DFT results

Formula, Space group, System, Functional, Remark, Result, experiment
W3MoO12, Pmm2, +0.5% biaxial strain in the (010) plane, DFT (r2SCAN), -, E_strained − E_unstrained 0.374 meV atom⁻¹; mean biaxial stress (tension positive) 1.127 GPa, -
HfPdFeGa, No. 119, "[001], [110] shear strain component = +3.6%", AM05, -, net magnetization 0.00 μB per atom, -
SrPbW₂O₈, No. 82, -, PET-MAD-S 1.6 (machine-learned potential), -, Voigt–Reuss–Hill shear modulus 28.49 GPa; Young's modulus E in the Hill approximation 75.81 GPa; single-crystal elastic constant C11 115.1 GPa; single-crystal elastic constant C12 68.97 GPa; single-crystal elastic constant C13 50.74 GPa; single-crystal elastic constant C33 104.0 GPa, -
Ru₄CoAu₄, No. 139, -3.6% (100) biaxial strain, hybrid DFT (HSE06), doubtful, atomic volume 15.0 Å³/atom, -
tetragonal SiS₂, -, -, DFT-PBEsol, -, atomic volume 21.7 Å³/atom, volume 21.34 Å³/atom (diffraction)
FeNi₅, No. 47, "[001], [010] shear strain component = +2.25%", DFT-PBEsol, -, calculated band gap 0.00 eV, -
YZrTaO6, P-31c, -, DFT (r2SCAN), -, electron effective mass m* 1.29 m_e, -
AgCdSeF, No. 129, -, optB88-vdW, -, N(E) within ~0.2 eV of EF 0.139 states/eV per atom, -
TiNbGe₂Si₂, No. 22, -, r2SCAN+SOC, -, N(E) within ~0.2 eV of EF 0.274 states/eV per atom, -
InGa3BP5, R3m, -1.5% biaxial strain in the (11-20) plane, hybrid DFT (HSE06), -, calculated minimum vertical band gap 0.890 eV; E_strained − E_unstrained 5.786 meV atom⁻¹; mean biaxial stress (tension positive) -3.008 GPa, -
Na₂ZnSnSSe₃, No. 8, -, PET-OMAD-S (machine-learned potential), -, minimum optical phonon frequency ω_min at the Γ point (imaginary modes negative) 65.91 cm-1, -
Hf₃TiRh₄Si₄, No. 8, -, PET-OMAD-S (machine-learned potential), -, atomic volume 15.1 Å³/atom, -
Li2BaCrO4, I-42m, -, SevenNet-l3i5 (machine-learned potential), -, atomic volume 13.4 Å³/atom, -
Fe5Si, C2/m, no spin, r2SCAN+rVV10, doubtful: it includes the strain energy of another functional's geometry, energy relative to the ferromagnetically initialized state 698.9 meV per Fe atom, -
Cr₃Te₂Se₂, No. 12, FM, hybrid DFT (HSE06), -, calculated band gap 0.00 eV, -
VCrB₂, No. 2, -, DFT-PBEsol, -, N(E) within ~0.4 eV of EF 0.525 states/eV per atom; configurational energy (C2/m ordering taken as zero) -5.304 meV atom⁻¹, -